Crystal  Space group  Case  Functional  Result  experimental value
rhombohedral Al4C2Si  R3m, No. 160  -  GGA-PBE  lattice constant a 3.231 Å; lattice constant c 32.74 Å; density 2.694 g/cm³; mean distance to the nearest neighbour 2.138 Å  -
hexagonal HfTiN2  P-6m2, No. 187  -  GGA-PBEsol  lattice constant a 3.035 Å; lattice constant c 5.236 Å; density 10.12 g/cm³; mean distance to the nearest neighbour 2.171 Å  -
GaAl4N5  Imm2  -  GGA-PBEsol  lattice constant a 3.113 Å; lattice constant b 15.56 Å; lattice constant c 4.398 Å; density 3.860 g/cm³; mean distance to the nearest neighbour 1.897 Å  -
monoclinic AlB3N4  Pm, No. 6  +1% uniaxial strain along [100]  rev-vdW-DF2  lattice constant a 4.516 Å; lattice constant b 2.628 Å; lattice constant c 5.224 Å; density 3.125 g/cm³; mean distance to the nearest neighbour 1.546 Å; shortest distance from Al to its first shell of neighbours 1.822 Å  -
orthorhombic Ag4Bi  Ccce, No. 68  at 0.5 GPa  r²SCAN  lattice constant a 5.656 Å; lattice constant b 15.21 Å; lattice constant c 4.950 Å; density 9.987 g/cm³; mean distance to the nearest neighbour 2.841 Å; shortest distance from Ag to its first shell of neighbours 2.812 Å  -
hexagonal W5Ge3  P6_3/mcm, No. 193  +2.25% biaxial strain in the (0001) plane  GGA-PBEsol  lattice constant a 7.530 Å; lattice constant c 5.059 Å; density 15.20 g/cm³; mean distance to the nearest neighbour 2.572 Å; shortest distance from W to its first shell of neighbours 2.529 Å; longest distance from W to its first shell of neighbours 3.265 Å  -
orthorhombic NbTi3O8  Pmm2, No. 25  +3% biaxial strain in the (100) plane  r²SCAN  lattice constant a 3.774 Å; lattice constant b 6.258 Å; lattice constant c 9.215 Å; density 2.781 g/cm³; mean distance to the nearest neighbour 1.892 Å; shortest distance from O to its first shell of neighbours 1.827 Å  -
InGaAl2O6  R3  +1% biaxial strain in the (0001) plane  GGA-PBE  lattice constant a 5.120 Å; lattice constant c 13.41 Å; density 5.474 g/cm³; mean distance to the nearest neighbour 1.937 Å; shortest distance from Al to its first shell of neighbours 1.899 Å; longest distance from Al to its first shell of neighbours 2.023 Å  -
trigonal SnGeSi  P3m1, No. 156  -  r²SCAN  lattice constant a 4.171 Å; lattice constant c 10.25 Å; density 4.719 g/cm³; mean distance to the nearest neighbour 2.528 Å; shortest distance from Ge to its first shell of neighbours 2.458 Å; longest distance from Ge to its first shell of neighbours 2.592 Å  -
triclinic NaMnO2  P-1, No. 2  -0.5% uniaxial strain along [001]  GGA-PBE  lattice constant a 2.853 Å; lattice constant b 3.269 Å; lattice constant c 5.547 Å; density 4.066 g/cm³; mean distance to the nearest neighbour 2.026 Å; shortest distance from O to its first shell of neighbours 1.916 Å  unstrained NaMnO2 (β, Pmmn): density 4.2 g/cm³
B2 TiRu  Pm-3m, No. 221  -  GGA-PBE  lattice constant a 3.080 Å; density 8.467 g/cm³; mean distance to the nearest neighbour 2.667 Å; shortest distance from Ru to its first shell of neighbours 2.667 Å; longest distance from Ru to its first shell of neighbours 2.667 Å  a = 3.06 Å
orthorhombic NdOCl  Cmme, No. 67  -1% uniaxial strain along [100]  GGA-PBE  lattice constant a 5.604 Å; lattice constant b 5.698 Å; lattice constant c 6.980 Å; density 5.831 g/cm³; mean distance to the nearest neighbour 2.593 Å; shortest distance from O to its first shell of neighbours 2.334 Å  -